Calculated properties

revPBE run on CoPt2Cu (110) surface in Pmmm, no. 47, 4.3 Å film finished: net magnetization = 0.71 Bohr magnetons per atom
PBEsol run on low cristobalite (SiO2), (001)-oriented surface, 7.0 Å film finished: ionization potential = 8.08 eV [experiment: SiO2 (amorphous): ionisation energy = 9.4 eV]
vdW-DF-C09 run on HfSnS2Se2, freestanding sheet (remark: doubtful) finished: electronic density of states near the Fermi level (within about 0.4 eV) = 0.151 states/eV per atom
PET-OMAD-S (machine-learned potential) run on ZrMo2N3 (10-10) surface in P6322, no. 182, 13.0 Å film finished: surface energy σ = 2.28 J m-2
PW91 run on CsCl-type ScAg (110) surface, 4.8 Å film (remark: doubtful: it includes the strain energy of another functional's geometry) finished: surface energy σ = 1.11 J m-2
r2SCAN run on HfWZr4Ti2N8 in I4/mmm (remark: doubtful: it includes the strain energy of another functional's geometry) finished: mixing enthalpy with respect to P4/mmm HfZr2TiN4 and P4/mmm WZr2TiN4 = -22.48 meV per atom
HSEsol run on Al2CO in P-6m2, no. 187 finished: calculated VBM–CBM gap = 2.87 eV
SevenNet-l3i5 (machine-learned potential) run on TiTaAl4 in Amm2, no. 38 finished: minimum optical phonon frequency ω_min at the Γ point (imaginary modes negative) = 137.7 cm^-1
r2SCAN run on Ge2C3 in R3m, no. 160, freestanding sheet, 1 layer finished: electronic density of states near the Fermi level (within about 0.2 eV) = 0.117 states/eV per atom
SCAN run on FePdSi4 in R-3m, no. 166, neutral Pd vacancy defect, 24-atom cell finished: electronic density of states near the Fermi level (within about 0.4 eV) = 0.340 states/eV per atom
PBE run on ZrSeS, sheet finished: ionization potential = 5.75 eV
optB88-vdW run on α-SnO in P4/nmm, no. 129 finished: electronic density of states near the Fermi level (within about 0.4 eV) = 0.036 states/eV per atom
PET-OMAD-S (machine-learned potential) run on ordered W0.375Mo0.625 in Pmmm, no. 47 finished: compression modulus = 273 GPa
SevenNet-0 (machine-learned potential) run on BaTaSbO6 (11-20) surface in P312, no. 149, 5.4 Å film finished: surface energy σ = 0.72 J m-2
PBE+D3(BJ) run on antifluorite Li2O (111) surface, 7.9 Å film finished: ionization potential = 3.85 eV
PBE run on sphalerite ZnTe (110) surface, 8.7 Å film finished: ionization potential = 5.23 eV [experiment: ionisation energy = 5.76 eV ((110) face)]
PBE run on ordered PbS0.5Se0.5 (11-20) surface in R-3m, no. 166, 4.3 Å film finished: ionization potential = 4.83 eV
PBE run on W2FeB2 in Immm, (100) surface, 7.9 Å film finished: surface energy σ = 3.76 J m-2
LDA run on GaAlP2 in Pmc21 finished: atomic volume = 20.1 A^3/atom
r2SCAN run on β-TaNO finished: atomic volume = 10.7 A^3/atom [experiment: volume = 10.66 Å³/atom (diffraction)]
PBE run on hcp Rh (10-11) surface, 12.3 Å film (remark: doubtful: it includes the strain energy of another functional's geometry) finished: surface energy σ = 2.08 J m-2
LDA run on SiGe in C2/m, (100) surface, 12.8 Å film, hydrogen-capped (remark: doubtful: it includes the strain energy of another functional's geometry) finished: surface energy referenced to the bulk and molecular H2 = 0.178 J m-2
rev-vdW-DF2 run on TaMoS2Se2 in R3m, no. 160, P-on-Se substitution (next to 3 Mo), 1 in 8 finished: electronic density of states near the Fermi level (within about 0.4 eV) = 0.470 states/eV per atom
r2SCAN+rVV10 run on TiSi (100) surface in Cmmm, no. 65, 7.2 Å film finished: surface energy σ = 1.80 J m-2